First-principles data

HSE predicts that a neutral Bi interstitial in Bi3O4Br in P4/mmm (32-atom cell) has a calculated largest E$_{g}$ near the Fermi energy of 1.038 eV and a calculated E$_{LUMO}$ − E$_{HOMO}$ of 0.000 eV. HSE06+D3(BJ) gives an antimony atom occupying a selenium lattice site (site 4 of 5) in Sn$_{4}$HfSe$_{10}$ in C2/m, #12 (1 of 20 replaced) a calculated largest E$_{g}$ near the Fermi energy of 0.213 eV and a calculated E$_{LUMO}$ − E$_{HOMO}$ of 0.000 eV. r2SCAN+D3(BJ)-ATM gives a selenium atom occupying an oxygen lattice site (site 2 of 3) in Sc$_{2}$Ba$_{2}$O$_{5}$ in Pbam, #55 (1 of 20 replaced) a calculated largest E$_{g}$ near the Fermi energy of 2.670 eV and a calculated E$_{LUMO}$ − E$_{HOMO}$ of 2.670 eV. HSE predicts that Ag$_{2}$KSbSe$_{4}$ in I-42m, #121 has a calculated largest E$_{g}$ near the Fermi energy of 0.955 eV and a calculated E$_{LUMO}$ − E$_{HOMO}$ of 0.825 eV. HSE06+D3(BJ) gives P substituting for S (site 2 of 3) in In2S3 in Pbam (1 in 24) a calculated largest E$_{g}$ near the Fermi energy of 1.207 eV, a calculated E$_{LUMO}$ − E$_{HOMO}$ of 1.207 eV, a net spin magnetic moment per cell of 1 μ_B and a maximum local spin moment of 0.463 μ_B. Measurements on undoped In2S3 (β, I41/amd) find a band gap of 2.0 eV. SCAN0 predicts that Sn substituting for Ga in CaGaAlS4 in C2/c (1 in 6) (remark: doubtful) has a calculated largest E$_{g}$ near the Fermi energy of 1.759 eV. DD-r2SCANH gives an arsenic atom occupying an oxygen lattice site (next to 3 Ca and 3 Mg) in MgCa$_{2}$O$_{3}$ in P-3m1, #164 (1 of 12 replaced) a calculated largest E$_{g}$ near the Fermi energy of 2.434 eV, a calculated E$_{LUMO}$ − E$_{HOMO}$ of 2.249 eV, a net spin magnetic moment per cell of 1 μ_B and a maximum local spin moment of 0.361 μ_B. RS-DDH predicts that a neutral oxygen monovacancy (site 2 of 3) in Al$_{4}$SrBaO$_{8}$ in Imm2, #44 (supercell size: 28 atoms) has a calculated largest E$_{g}$ near the Fermi energy of 5.405 eV and a calculated E$_{LUMO}$ − E$_{HOMO}$ of 5.405 eV. HSE gives an aluminum atom occupying an iron lattice site in FeB$_{2}$O$_{4}$ in C2/c, #15 (1 of 4 replaced) (remark: not the ground state) a calculated largest E$_{g}$ near the Fermi energy of 2.262 eV, a calculated E$_{LUMO}$ − E$_{HOMO}$ of 2.262 eV, a net spin magnetic moment per cell of 11 μ_B and a maximum local spin moment of 3.378 μ_B. r²SCAN predicts that a phosphorus atom occupying an oxygen lattice site (site 1 of 3) in Ruddlesden–Popper Ta$_{2}$SrK$_{2}$O$_{7}$ (1 of 14 replaced) has a calculated largest E$_{g}$ near the Fermi energy of 0.994 eV and a calculated E$_{LUMO}$ − E$_{HOMO}$ of 0.000 eV. Experiment gives Ta2SrK2O7 (I4/mmm) an optical gap of 3.8 eV (roughly, at an unstated temperature, by diffuse reflectance, on a powder). HSE predicts that a neutral indium monovacancy in InZnNO in Pmc2$_{1}$, #26 (supercell size: 32 atoms) has a calculated largest E$_{g}$ near the Fermi energy of 0.971 eV, a calculated E$_{LUMO}$ − E$_{HOMO}$ of 0.000 eV, a net spin magnetic moment per cell of 3 μ_B and a maximum local spin moment of 0.659 μ_B. optB88-vdW predicts that MoMg$_{3}$O$_{6}$ in R3, #146 has a calculated largest E$_{g}$ near the Fermi energy of 2.511 eV and a calculated E$_{LUMO}$ − E$_{HOMO}$ of 2.511 eV. evGW0@PBEsol gives a selenium atom occupying a tellurium lattice site in Zn$_{3}$BeTe$_{4}$ in P-43m, #215 (1 of 16 replaced) a calculated largest E$_{g}$ near the Fermi energy of 2.604 eV and a calculated E$_{LUMO}$ − E$_{HOMO}$ of 2.604 eV. HSE gives a nitrogen atom occupying an oxygen lattice site in a sheet of TlMoOCl$_{4}$ (1 of 4 replaced) a calculated largest E$_{g}$ near the Fermi energy of 1.590 eV, a calculated E$_{LUMO}$ − E$_{HOMO}$ of 1.590 eV, a net spin magnetic moment per cell of 3 μ_B and a maximum local spin moment of 0.478 μ_B. GGA-PBEsol predicts that a rhenium atom occupying a silicon lattice site in silica in P6$_{3}$22, #182 (25% Re substitution) has a calculated largest E$_{g}$ near the Fermi energy of 3.279 eV. Measurements on undoped SiO2 (phase not stated) find a band gap of 9.0 eV (300 K). optB88-vdW predicts that Al$_{8}$NP$_{7}$ in P-4m2, #115 has a calculated largest E$_{g}$ near the Fermi energy of 0.986 eV and a calculated E$_{LUMO}$ − E$_{HOMO}$ of 0.986 eV. HSE predicts that LuIn8As9 in Cm (close pair) has a calculated largest E$_{g}$ near the Fermi energy of 0.742 eV, a calculated E$_{LUMO}$ − E$_{HOMO}$ of 0.742 eV and a pair binding energy (negative = bound) of -0.022 eV. HISS predicts that a rhenium atom occupying a manganese lattice site in a sheet of Mn$_{2}$MgO$_{8}$ (1 of 6 replaced) has a calculated largest E$_{g}$ near the Fermi energy of 3.647 eV and a calculated E$_{LUMO}$ − E$_{HOMO}$ of 3.647 eV. HSE gives In substituting for Hg in Ag2HgSnSSe3 in Cm (1 in 4) a calculated largest E$_{g}$ near the Fermi energy of 0.335 eV and a calculated E$_{LUMO}$ − E$_{HOMO}$ of 0.000 eV. HSEsol gives Pb substituting for Ga (site 1 of 2) in Ga3Al2N5 in Imm2 (1 in 15) a calculated largest E$_{g}$ near the Fermi energy of 2.123 eV, a calculated E$_{LUMO}$ − E$_{HOMO}$ of 0.661 eV, a net spin magnetic moment per cell of 1 μ_B and a maximum local spin moment of 0.194 μ_B. In the lab, Al0.4Ga0.6N (alloy, wurtzite, P63mc) shows a band gap of 4.22 eV (film, 295 K, optical transmission). HSE predicts that La substituting for Mg in MgCd3Zn2O6 in R3 (1 in 4) has a calculated largest E$_{g}$ near the Fermi energy of 1.721 eV and a calculated E$_{LUMO}$ − E$_{HOMO}$ of 0.000 eV. DD-r2SCANH gives a neutral Sb vacancy in KInSbH in R3m (52-atom cell) a calculated largest E$_{g}$ near the Fermi energy of 0.818 eV and a maximum local spin moment of 0.077 μ_B. r²SCAN gives a gold atom occupying a niobium lattice site (site 1 of 2) in bismuth niobate in P-1, #2 (1 of 4 replaced) a calculated largest E$_{g}$ near the Fermi energy of 1.039 eV and a calculated E$_{LUMO}$ − E$_{HOMO}$ of 0.969 eV. As measured, undoped BiNbO4 (P-1) has a band gap of 3.36 eV (powder, diffuse reflectance). HSE predicts that Hf$_{6}$Sr$_{6}$HO$_{17}$ in I422, #97 (remark: doubtful: the moment doesn't fit the electron count, so bands are partly filled on this k-mesh) has a calculated largest E$_{g}$ near the Fermi energy of 5.319 eV, a calculated E$_{LUMO}$ − E$_{HOMO}$ of 0.000 eV and a maximum local spin moment of 0.061 μ_B.